Calculated properties

The (010) face of orthorhombic hafnium silicate (HfSiO₄) in Cmmm, No. 65 (film thickness 6.5 Å) was studied in DFT-LDA, where its E_vac − E_CBM equals 5.71 eV. Within GGA-PBEsol, the (112̄0) face of trigonal ordered Cd₀.₅Zn₀.₅S in P3m1, No. 156 (film thickness 3.9 Å) is found to have an E_vac − E_CBM of 3.62 eV. The (110) face of orthorhombic ordered Ge₀.₅Si₀.₅O₂ in C222₁, No. 20 (film thickness 10.0 Å) was studied in GGA-PBEsol, where its E_vac − E_CBM equals 4.32 eV. The (010) face of orthorhombic PZT 50/50 (Pb₂ZrTiO₆) in Amm2, No. 38 (film thickness 12.0 Å) was studied in r2SCAN meta-GGA, where its E_vac − E_CBM equals 2.84 eV. Within DFT-LDA, the (112̄0) face of rhombohedral aluminum carbide in R3̄m, No. 166 (film thickness 5.0 Å) is found to have an E_vac − E_CBM of 4.56 eV. The (100) face of orthorhombic LiC in Immm, No. 71 (film thickness 5.4 Å) was studied in GGA-PBE, where its E_vac − E_CBM equals 2.58 eV. Within r2SCAN+rVV10, a two-dimensional (2D) nanosheet of monoclinic ordered MoTe₀.₅S₁.₅ in Cm, No. 8 (2 monolayers) (remark: doubtful) is found to have an E_vac − E_CBM of 3.62 eV. A two-dimensional (2D) nanosheet of CdI2-type hafnium disulfide (3 monolayers) was studied in PBE+D3(BJ), where its E_vac − E_CBM equals 5.21 eV. Within HSE06@PBE, the (101) face of stishovite (silica) in P4₂/mnm, No. 136 (film thickness 4.5 Å) is found to have an E_vac − E_CBM of 1.76 eV. When SiO2 (phase not stated) is measured, the electron affinity is 0.9 eV. Within GGA-PBE, the (11-20) surface of BeTiCTe in R3m (10.0 Å film) (remark: doubtful: the cells may differ in a second way, such as a distortion that only some of them made, so their differences needn't come from the stated change) is found to have an E_vac − E_CBM of 4.42 eV. The (100) surface of rutile TiO2 in P42/mnm (9.3 Å film) was studied in DFT-LDA, where its E_vac − E_CBM equals 5.67 eV. Experiment gives TiO2 (rutile, P42/mnm) an electron affinity of 4 eV (single crystal, vacuum-reduced n-type, derived using Au work function 4.9 eV, Au Schottky barrier height). Within DFT-LDA, the (010) face of monoclinic ordered Hf₀.₅Zr₀.₅O₂ in P2₁/m, No. 11 (film thickness 3.6 Å) is found to have an E_vac − E_CBM of 3.10 eV. The (111) face of silicon (Si) (6.3 Å thick hydrogen-passivated film) was studied in GGA-PBEsol, where its E_vac − E_CBM equals 3.38 eV. The (010) face of marcasite ruthenium diphosphide (film thickness 11.7 Å) was studied in GGA-PBE, where its E_vac − E_CBM equals 4.95 eV. Within GGA-PBEsol, the (001) face of monoclinic hafnia in P2₁/c, No. 14 (film thickness 7.8 Å) is found to have an E_vac − E_CBM of 3.02 eV. As measured, HfO2 (phase not stated) has an electron affinity of 2.5 eV. Within HSE06 hybrid DFT, a two-dimensional (2D) nanosheet of Zn₂PI (remark: doubtful) is found to have an E_vac − E_CBM of 2.51 eV. Within GGA-PBEsol, the (110) face of gallium phosphide (GaP) (film thickness 17.3 Å) is found to have an E_vac − E_CBM of 4.33 eV. In experiments on it, the electron affinity is 3.74 eV ((110) face, photoemission ionisation energy less the band gap). The (100) face of monoclinic InScO₃ in C2/m, No. 12 (film thickness 11.5 Å) was studied in LAK, where its E_vac − E_CBM equals 3.85 eV. Within GGA-PBEsol, the (010) face of orthorhombic HfSnO₄ in Cmmm, No. 65 (film thickness 10.2 Å) is found to have an E_vac − E_CBM of 5.69 eV. A neutral Se vacancy in a sheet of BiSbSeTe2 (35-atom cell) was studied in HSE06 hybrid DFT (remark: doubtful), where its E_vac − E_CBM equals 4.10 eV. A thin (101̄0)-oriented layer of zinc selenide (ZnSe) (around 10 angstroms thick, outermost selenium swapped out for oxygen) was studied in HSE06 hybrid DFT, where its E_vac − E_CBM equals 3.86 eV. Within HSE06 hybrid DFT, the (010) face of monoclinic SnGeSi₄ in Cm, No. 8 (8.0 Å thick hydrogen-passivated film) is found to have an E_vac − E_CBM of 3.20 eV. Within HSE06@PBE, the (001) surface of ZnWO4 in P2/c (5.0 Å film) is found to have an E_vac − E_CBM of 3.30 eV. Within DFT-LDA, a two-dimensional (2D) nanosheet of monoclinic BiSbS₃ in C2/m, No. 12 (2 monolayers) is found to have an E_vac − E_CBM of 5.54 eV.